Calculated properties

| Formula | Space group | System | Functional | Remark | Result | lab value |
|---|---|---|---|---|---|---|
| NbWCN | Pmm2 | -3% biaxial strain in the (010) plane | PBEsol | - | longest distance from N to its first shell of neighbours 2.183 Å; strain normal to the (010) plane 2.044 % | - |
| Al3PbPd4 | R3, #146 | - | PET-MAD-S 1.6 (machine-learned potential) | - | volume 16.0 Å³/atom | - |
| Al3B2N6Sc | P3m1, #156 | at 4 GPa | PBE | - | lattice constant a 2.997 Å; lattice constant c 14.75 Å; density 3.351 g/cm³; mean distance to the nearest neighbour 1.742 Å; shortest distance from Al to its first shell of neighbours 1.845 Å; longest distance from Al to its first shell of neighbours 1.902 Å | - |
| As3Nb4P | P1, #1 | P1 order with 44% unlike pairs | HSE06 | - | calculated band gap 0.00 eV | - |
| GeH2HgO4 | Pmc21, #26 | - | r2SCAN | - | density 7.178 g/cm³; mean distance to the nearest neighbour 1.422 Å; lattice constant a 3.020 Å; lattice constant b 4.845 Å; lattice constant c 10.72 Å; mean distance from the Ge site to its 6 nearest neighbours 1.935 Å | - |
| AgCu4Rh | Cm, #8 | - | PET-OMat-S (machine-learned potential) | - | formation energy 0.09 eV/atom | - |
| AgGaOTe | R3m, #160 | at 2 GPa | LDA | - | change in volume -3.865 % | - |
| F2Na5P | P4/mmm, #123 | - | r2SCAN+D3(BJ) | - | volume 19.8 Å³/atom | - |
| Cr2MoO9Sr3 | P63/mmc, #194 | - | PBE+U | - | volume 12.7 Å³/atom | - |
| NiRu11 | Pmm2, #25 | - | SevenNet-l3i5 (machine-learned potential) | - | formation energy 0.04 eV/atom | - |
| dhcp Al | - | +3% biaxial strain in the (0001) plane, other dimensions held | EAM (force field) | - | energy relative to the unstrained cell 16.53 meV/atom; mean in-plane stress, positive in tension 4.861 GPa | - |
| Mo4SSe7 | P3m1, #156 | -3.6% biaxial strain in the (0001) plane | PBE+D3(BJ) | - | lattice constant a 3.144 Å; lattice constant c 25.67 Å; density 7.320 g/cm³; mean distance to the nearest neighbour 2.486 Å; shortest distance from Se to its first shell of neighbours 2.505 Å; longest distance from Se to its first shell of neighbours 2.513 Å | - |
| N2TaTi | P4/mmm, #123 | - | LDA | - | volume 9.7 Å³/atom | - |
| cubic perovskite O3RuSr | - | at 5 GPa | PET-OMat-S (machine-learned potential) | - | enthalpy relative to the Cmcm structure 8.780 meV/atom | - |
| GeHfS8SiZr | I-4, #82 | - | PBE | - | density 4.499 g/cm³; mean distance to the nearest neighbour 2.289 Å; lattice constant a 5.911 Å; lattice constant c 13.24 Å; mean distance from the S site to its first shell of neighbours 2.228 Å | - |
| CCo8N | Fm-3m, #225 | - | PBE | - | density of states within about 0.2 eV of the Fermi level 1.366 states/eV per atom; spin polarisation near the Fermi level -76.65 %; largest spin moment on one atom 2.008 μB | - |
| Y2Zn17 | R-3m, #166 | +2.4% uniaxial strain along [0001], other dimensions held | PET-OMat-S (machine-learned potential) | - | energy relative to the unstrained cell 3.925 meV/atom; uniaxial stress, positive in tension 3.122 GPa | - |
| NiI2 | C2/m | - | rVV10 | - | mean distance from the Ni site to its 6 nearest neighbours 2.769 Å | - |
| O4SiSn | Cmmm, #65 | +3% biaxial strain in the (010) plane | MACE-MPA-0 (machine-learned potential) | - | volume 10.8 Å³/atom | - |
| Al2GaP3 | P3m1, #156 | - | PET-MAD-S 1.6 (machine-learned potential) | - | formation energy -0.67 eV/atom | - |
| Al2Ga | P-3m1, #164 | +2.4% biaxial strain in the (0001) plane | r2SCAN | doubtful: the k-mesh, or the interpolation on it, may be too coarse | volume 16.6 Å³/atom | - |
| FeNiB2 | Pmn21 | - | PET-OMAD-S (machine-learned potential) | - | volume 7.7 Å³/atom | - |
| zinc-blende InSb | F-43m | - | PBE+D3 | - | volume 35.2 Å³/atom | volume = 34.12 Å³/atom (diffraction) |
| BiIn2Sb | P21/m, #11 | +2.4% biaxial strain in the (001) plane, other dimensions held | PBEsol | - | mean distance to the nearest neighbour 3.050 Å; shortest distance from Bi to its first shell of neighbours 3.107 Å; longest distance from Bi to its first shell of neighbours 3.120 Å | - |
| Pd3Cd3Sb2 | Pm | - | PET-OMat-S (machine-learned potential) | - | formation energy -0.26 eV/atom | - |
| AlO6Sc3 | R3, #146 | - | LDA | doubtful | hole mass (harmonic mean over directions) 1.287 m_e | - |
| Cd2SSe3Sn2 | R3m, #160 | +2% biaxial strain in the (10-10) plane | HSE06 | - | calculated band gap 0.26 eV | - |
| C4HfNbTa2V2 | Pm, #6 | - | revTPSS | - | density of states within about 0.2 eV of the Fermi level 0.269 states/eV per atom | - |
| C4Ta3V | P21/m, #11 | +1% biaxial strain in the (001) plane | PBEsol | - | calculated band gap 0.00 eV | - |
| Pt4Se4Te6Ti | P3m1, #156 | +2.4% biaxial strain in the (0001) plane, other dimensions held | PBEsol | doubtful | density of states within about 0.4 eV of the Fermi level 0.393 states/eV per atom | - |
| Ga2NiSe4 | I-42m, #121 | -0.5% biaxial strain in the (001) plane | PBE | - | density of states within about 0.2 eV of the Fermi level 0.608 states/eV per atom; spin polarisation near the Fermi level -61.06 %; largest spin moment on one atom 1.065 μB; energy relative to the unstrained cell 0.247 meV/atom; mean in-plane stress, positive in tension -0.291 GPa | - |
| NiAs-type MnSe | - | -0.5% uniaxial strain along [1-100] | PBE | - | lattice constant a 3.775 Å; lattice constant c 6.180 Å; density 5.811 g/cm³; mean distance to the nearest neighbour 2.670 Å; shortest distance from Se to its first shell of neighbours 2.670 Å; longest distance from Se to its first shell of neighbours 2.677 Å | unstrained MnSe (Fm-3m): density = 5.59 g/cm³; unstrained MnSe (NiAs type, P63/mmc): a = 3.87, c = 6.3 Å (powder, 4.2 K, neutron diffraction) |